Calculated properties

Task: estimate the PBE0 result for Ba2Sc2O5 (space group Pbam).
Answer: volume 16 Å³ per atom

Task: estimate the r2SCAN+rVV10 result for KCu3Te2 (space group C2/m, No. 12).
Answer: volume 23 Å³ per atom
In the lab, KCu3Te2 (C2/m) shows a volume of 23.66 Å³/atom (diffraction).

Q: What does DFT-HSE06 give for Rb2HgSnTe4 (space group I-42m, No. 121)?
A: The volume is 38 Å³ per atom.
Experimentally, it has a volume of 35.31 Å³/atom (100 K, diffraction).

Q: What does DFT-r2SCAN give for Zr4Ga2S (space group C2/m)?
A: The volume is 20 Å³ per atom.

Q: What does DFT-r2SCAN give for Li3Sc5S8 (space group R-3m, No. 166)?
A: The volume is 18 Å³ per atom.

Q: What does DFT-r2SCAN give for Sr2Au (space group Pnnm, No. 58)?
A: The volume is 42 Å³ per atom.

Task: estimate the DFT-r2SCAN result for β-Mn-type Mo3Al2C.
Answer: volume 13 Å³ per atom